- AlIn2As3 [Imm2, orthorhombic]: AM05 calculated minimum vertical band gap 0.404 eV
- In2Cu2MgS5 [P1, triclinic], chemically ordered, P1: PBEsol E_form -0.67 eV/atom
- AlGa2As3 [I-4m2, tetragonal], (001) biaxial strain, ε_∥ = +2.4%, ε_⊥ = 0: PBEsol calculated minimum vertical band gap 0.435 eV
- Pt4Zr3As4 [I-42m, tetragonal], in the unit cell of Zr3Pt4Sb4: TASK calculated minimum vertical band gap 0.657 eV
- MnRb2CsO4 [I-42m, tetragonal], at 0.5 gigapascals: HSE06 largest single-site spin moment (m_max) 1.655 Bohr magnetons
- ZrCaN2 [I-42d, tetragonal]: r2SCANh calculated bandgap energy 3.58 eV
- K2TeBr6 [I4/m, tetragonal]: HSE06 calculated bandgap energy 2.91 eV [experimental value: K2TeBr6 (P21/c): optical gap = 2.17 eV (optical)]
- Cr4WNb [Pmma, orthorhombic]: r2SCAN calculated bandgap energy 0.00 eV
- SnIrMn2Sc3Ge2 [Amm2, orthorhombic], uniaxially strained by +4.5% along [010]: PBEsol unit-cell edge length a 4.012 Å, lattice parameter b 11.91 Å, cell parameter along the c axis 6.535 Å, crystal density 7.453 g cm⁻³, mean nearest-neighbour (NN) spacing 2.632 Å, min. Ir–1NN distance 2.590 Å
- AuCd-type PtMo, uniaxially strained by -1% along [100]: HSE06 near-Fermi-level density of states (DOS, window half-width ≈ 0.2 eV) 0.394 states/eV per atom, Fermi-surface average of v_F 5.833 10⁵ m/s, E_strained − E_unstrained 2.610 meV/atom, uniaxial stress σ (positive in tension) -5.729 GPa
- Ge2Ga2Te5 [P-3m1, trigonal], -1% (0001) biaxial strain: r2SCAN+rVV10 (remark: doubtful) E_strained − E_unstrained 1.785 meV/atom
- CsFeSb [P4/nmm]: PBEsol near-Fermi-level density of states (DOS, window half-width ≈ 0.2 eV) 1.182 states/eV per atom, largest single-site spin moment (m_max) 2.208 Bohr magnetons